Computed values

Compound & Symmetry & System & Theory & Remark & Result & observed \\
\hline
intermetallic TiIrAgGa & F-43m & - & DFT (LDA) & - & D(E) averaged from about 0.2 eV below to about 0.2 eV above E_F 0.830 states/eV per atom; mean Fermi velocity ⟨v_F⟩ 2.883 10⁵ m/s & - \\
Mo & Im-3m & - & DFT (r2SCAN) & - & D(E) averaged from about 0.2 eV below to about 0.2 eV above E_F 0.570 states/eV per atom; mean Fermi velocity ⟨v_F⟩ 8.263 10⁵ m/s; Drude plasma energy ħω_p averaged over directions 8.649 eV; product of resistivity and electron mean free path, averaged over directions 6.266 10⁻¹⁶ Ω m² & plasma energy 5.78 eV (from infrared Drude fit, optical); Mo (Im-3m): product of resistivity and mean free path 7.7 10⁻¹⁶ Ω m² (film, 295 K, by Fuchs' model, Fuchs-Sondheimer fit of resistivity against thickness) \\
Ba2SrRuS6 (barium strontium ruthenium sulfide) & R-3 & - & DFT (r2SCAN) & not the ground state & D(E) averaged from about 0.2 eV below to about 0.2 eV above E_F 0.591 states/eV per atom; spin polarisation of the electronic states near the Fermi level -87.49 %; maximum site-projected spin moment 1.743 μB & - \\
Ir2ZnGe (iridium zinc germanide) & P4/mmm & - & DFT (r2SCAN) & - & D(E) averaged from about 0.2 eV below to about 0.2 eV above E_F 0.371 states/eV per atom; Drude plasma energy ħω_p averaged over directions 4.940 eV; ħω_p,ab 5.161 eV; c-axis Drude plasma frequency 4.466 eV; product of resistivity and electron mean free path, averaged over directions 17.72 10⁻¹⁶ Ω m²; (ρλ)_ab 15.60 10⁻¹⁶ Ω m² & - \\
CoNi2Ge3 (cobalt nickel germanide) & P4/mmm & - & DFT (PBEsol) & - & D(E) averaged from about 0.2 eV below to about 0.2 eV above E_F 0.637 states/eV per atom; spin polarisation of the electronic states near the Fermi level -26.49 %; maximum site-projected spin moment 0.473 μB & - \\
TaVSn2 & I4mm & - & DFT (LDA) & - & D(E) averaged from about 0.2 eV below to about 0.2 eV above E_F 0.930 states/eV per atom; mean Fermi velocity ⟨v_F⟩ 2.953 10⁵ m/s & - \\
intermetallic TiFeNiAl & F-43m & - & OFR2 & - & D(E) averaged from about 0.2 eV below to about 0.2 eV above E_F 0.452 states/eV per atom; mean Fermi velocity ⟨v_F⟩ 3.041 10⁵ m/s; spin polarisation of the electronic states near the Fermi level 68.66 %; maximum site-projected spin moment 0.886 μB & - \\
intermetallic CuAgSn & P4/nmm & on the lattice of CuInSn & r2SCAN+rVV10 & - & D(E) averaged from about 0.2 eV below to about 0.2 eV above E_F 0.411 states/eV per atom & - \\
intermetallic BaSrCu4 & P6/mmm & - & hybrid DFT (HSE06) & - & D(E) averaged from about 0.2 eV below to about 0.2 eV above E_F 0.320 states/eV per atom & - \\
Cr6S & P-31m & - & r2SCAN+rVV10 & - & D(E) averaged from about 0.2 eV below to about 0.2 eV above E_F 0.906 states/eV per atom & - \\
Zn3CdSSe3 & R3m & - & DFT (r2SCAN) & doubtful & D(E) averaged from about 0.2 eV below to about 0.2 eV above E_F 0.203 states/eV per atom & - \\
intermetallic RhPtNiAl3 & P3m1 & -1.5% biaxial strain in the (0001) plane & HISS & - & D(E) averaged from about 0.2 eV below to about 0.2 eV above E_F 0.366 states/eV per atom & - \\
Se2Te2TiZr & P3m1 & -1% uniaxial strain along [11-20] & HSE06+D3(BJ) & - & D(E) averaged from about 0.2 eV below to about 0.2 eV above E_F 0.215 states/eV per atom; E_strain 0.783 meV atom⁻¹; uniaxial tensile stress (negative in compression) -0.970 GPa & - \\
intermetallic Au3Ag & I4/mmm & - & hybrid DFT (HSE06) & - & D(E) averaged from about 0.2 eV below to about 0.2 eV above E_F 0.227 states/eV per atom; mean Fermi velocity ⟨v_F⟩ 14.79 10⁵ m/s & - \\
La2CoNiO6 (lanthanum cobalt nickel oxide) & R-3 & +1.2% shear strain between [11-20] and [1-100] & DFT (PBEsol) & - & D(E) averaged from about 0.2 eV below to about 0.2 eV above E_F 0.637 states/eV per atom; spin polarisation of the electronic states near the Fermi level -55.96 %; maximum site-projected spin moment 0.922 μB & - \\
MoCuPt & I4mm & - & rSCAN & - & D(E) averaged from about 0.2 eV below to about 0.2 eV above E_F 0.489 states/eV per atom; mean Fermi velocity ⟨v_F⟩ 5.099 10⁵ m/s & - \\
intermetallic Au3Ag2 & C2/m & at 4 GPa & DFT (PBEsol) & - & D(E) averaged from about 0.2 eV below to about 0.2 eV above E_F 0.262 states/eV per atom & - \\
C4Ge3Sn & Pm & - & GFN1-xTB (tight binding) & - & D(E) averaged from about 0.2 eV below to about 0.2 eV above E_F 0.256 states/eV per atom & - \\
Mo2GaC (molybdenum gallium carbide) & R3m & - & hybrid DFT (HSE06) & - & D(E) averaged from about 0.2 eV below to about 0.2 eV above E_F 0.358 states/eV per atom; mean Fermi velocity ⟨v_F⟩ 6.043 10⁵ m/s & - \\
intermetallic HfCo2Cu & P4/mmm & - & DFT (PBEsol) & - & D(E) averaged from about 0.2 eV below to about 0.2 eV above E_F 0.920 states/eV per atom; mean Fermi velocity ⟨v_F⟩ 1.993 10⁵ m/s; spin polarisation of the electronic states near the Fermi level -71.13 %; maximum site-projected spin moment 0.380 μB & - \\
Au3InSnBi & R3 & - & optB88-vdW & - & D(E) averaged from about 0.2 eV below to about 0.2 eV above E_F 0.412 states/eV per atom & - \\
VRu2Si (vanadium ruthenium silicide) & Fm-3m & at 7.5 GPa & DFT (r2SCAN) & not the ground state & D(E) averaged from about 0.2 eV below to about 0.2 eV above E_F 0.530 states/eV per atom; mean Fermi velocity ⟨v_F⟩ 2.216 10⁵ m/s; spin polarisation of the electronic states near the Fermi level 98.75 %; maximum site-projected spin moment 1.016 μB & - \\
intermetallic WRuCoNi & Pmmm & - & DFT (PBEsol) & - & D(E) averaged from about 0.2 eV below to about 0.2 eV above E_F 0.676 states/eV per atom; mean Fermi velocity ⟨v_F⟩ 2.880 10⁵ m/s; spin polarisation of the electronic states near the Fermi level -26.94 %; maximum site-projected spin moment 0.560 μB & - \\
intermetallic MgZrCo4 & F-43m & - & LAK & - & D(E) averaged from about 0.2 eV below to about 0.2 eV above E_F 0.922 states/eV per atom; spin polarisation of the electronic states near the Fermi level -56.96 %; maximum site-projected spin moment 1.829 μB & - \\